DFT results

ordered Cd0.5Hg0.5S (Cm) by DFT-r2SCAN -> hole mass (harmonic mean over directions) 0.226 m_e
GaMo4Se8 (F-43m), under biaxial strain of +0.8% in the (001) plane by DFT-PBEsol -> volume 20.1 Å³ per atom [lab value: unstrained GaMo4Se8 (F-43m): volume = 20.20 Å³/atom (65 K, diffraction)]